Cd$_6$Si$_2$NF in Fm-3m, cubic
functional: PET-MAD-S 1.6 (machine-learned potential)
remark: without LO-TO splitting
highest optical phonon frequency at Γ: 404 cm^-1

Al$_2$Ga$_3$AsNP$_3$ in C222$_1$, orthorhombic
functional: DFT-r2SCAN
d$_{max}$ from As to its first coordination shell: 2.462 Å

Ni$_2$BrCl$_3$ in P-1, triclinic, ordering with P-1 symmetry, 43% of pairs unlike
functional: rVV10
remark: doubtful: it relaxed to a cell whose proportions differ from the given one's by over 8%
total energy with respect to the P1 configuration with 50% unlike-atom pairs: 2.979 meV atom⁻¹

Zn$_2$SnSeS$_2$ in C2/m, monoclinic
functional: HSEsol+SOC
calculated lowest direct bandgap: 0.793 eV

Ti$_4$TaNb$_3$ in P4/mmm, tetragonal
functional: LDA (VWN)
density of states within about 0.2 eV of the Fermi energy: 1.964 states/eV per atom

SrAg2SiTe3Se in P1
functional: MACE-MPA-0+D3(BJ) (machine-learned potential)
formation energy per atom: -0.5 eV atom⁻¹

Ta$_3$MnB$_4$ in Pmm2, orthorhombic
functional: DFT-PBEsol
formation energy per atom: -0.7 eV atom⁻¹

W$_2$Cr$_3$ in C2/m, monoclinic
functional: PET-OMat-S (machine-learned potential)
average volume per atom: 14 Å3/atom

ZrCo5 in F-43m
functional: DFT-HSE06
formation energy per atom: -0.2 eV atom⁻¹

NbAs in I41md
functional: r²SCAN+D3(BJ)-ATM+SOC
average volume per atom: 17 Å3/atom
expt.: volume = 17.39 Å³/atom (diffraction)

WPt2Co in Cmcm
functional: MACE-MPA-0 (machine-learned potential)
polycrystalline shear modulus in the Voigt-Reuss-Hill approximation: 121.8 GPa
Hill-averaged Young's modulus: 320.9 GPa
Voigt-Reuss-Hill Poisson ratio ν$_{VRH}$: 0.318
polycrystalline longitudinal elastic wave velocity v$_l$: 4.976 km s⁻¹
transverse elastic wave velocity in the polycrystal: 2.573 km s⁻¹
θ$_D$ from elastic constants: 353.4 K

eta-Sn$_4$Au in Ccce, orthorhombic, orthorhombic Aea2 starting geometry
functional: DFT (LDA)
remark: doubtful: it includes the strain energy of another functional's geometry
ΔE (vs. Ccce phase): -0.030 meV atom⁻¹

MoNb$_2$TaC$_4$ in P-1, triclinic, C2/m-ordered
functional: DFT-r2SCAN
density of states within about 0.4 eV of the Fermi energy: 0.348 states/eV per atom

Ge$_2$H$_8$NO$_2$P in P2$_1$/c, monoclinic
functional: r²SCAN+D3(BJ)-ATM
electron effective mass: 1.25 mₑ

C40 titanium disilicide in P6$_2$22, hexagonal, +1% isotropic strain within the (10-10) plane
functional: r²SCAN+D3(BJ)
density of states within about 0.2 eV of the Fermi energy: 0.368 states/eV per atom
strain energy E$_s$: 3.524 meV atom⁻¹
average in-plane stress (tensile positive): 4.115 GPa

HgLiRbTe$_2$ in I-4m2, tetragonal
functional: PET-MAD-S 1.6 (machine-learned potential)
average volume per atom: 33 Å3/atom

NiCuBaF$_6$ in C2, monoclinic
functional: MGGAC
magnetic moment per atom: 0.3 Bohr magnetons per atom

YSc2InP in P4/mmm
functional: WC
calculated energy gap: 0.0 eV

InPu in P4/mmm, tetragonal
functional: DFT-PBEsol
crystal density: 12.49 g/cm^3
mean distance to the closest neighbouring atom: 3.118 Å
unit-cell edge length a: 3.118 Å
c-axis length: 4.906 Å
In-site bond length averaged over the 2 nearest neighbours: 3.118 Å

Xe in Fm-3m
functional: rVV10
average volume per atom: 54 Å3/atom

Zr3GeN in Cmcm
functional: PET-OMAD-S (machine-learned potential)
bulk modulus K: 145 GPa

Rh$_8$Ge in I4/mmm, tetragonal, -1.5% isotropic strain within the (110) plane
functional: DFT-r2SCAN
remark: doubtful
strain energy E$_s$: 4.890 meV atom⁻¹

FeCoAs in P4/nmm, tetragonal
functional: DFT (LDA)
magnetic moment per atom: 0.7 Bohr magnetons per atom

AgCu$_3$ in I4/mmm, tetragonal, in the unit cell of Cu$_3$In
functional: DFT-r2SCAN
remark: doubtful
average Fermi velocity: 11.24 10⁵ m/s

SnVO$_4$ in Pmn2$_1$, orthorhombic
functional: DFT-PBEsol
θ$_D$ from elastic constants: 413.8 K

BaSrMg2Zn2N4 in Amm2
functional: DFT-r2SCAN
average volume per atom: 18 Å3/atom

Ti$_2$MgHfAs$_2$ in I4mm, tetragonal
functional: DFT-r2SCAN
elastic stiffness coefficient c$_{44}$: 54.88 GPa
Voigt-Reuss-Hill Poisson ratio ν$_{VRH}$: 0.314
polycrystalline longitudinal elastic wave velocity v$_l$: 5.030 km s⁻¹
transverse elastic wave velocity in the polycrystal: 2.619 km s⁻¹
θ$_D$ from elastic constants: 335.2 K

MgSnN$_2$ (magnesium tin nitride) in R-3m, rhombohedral
functional: DFT-HSE06
electron effective mass: 0.20 mₑ

AsSeBr in P3m1
functional: PET-OMat-S+D3(BJ) (machine-learned potential)
formation energy per atom: -0.4 eV atom⁻¹

In2AlN2As in P3m1
functional: DFT-r2SCAN
formation energy per atom: -0.3 eV atom⁻¹

WZ indium phosphide
functional: PET-OMat-S+D3(BJ) (machine-learned potential)
wavenumber of the lowest-lying optical phonon at the Brillouin zone centre (negative if imaginary): 49.64 cm^-1

InSb (indium antimonide)
functional: RPA@r²SCAN
ΔE (vs. C2/m phase): -277.2 meV atom⁻¹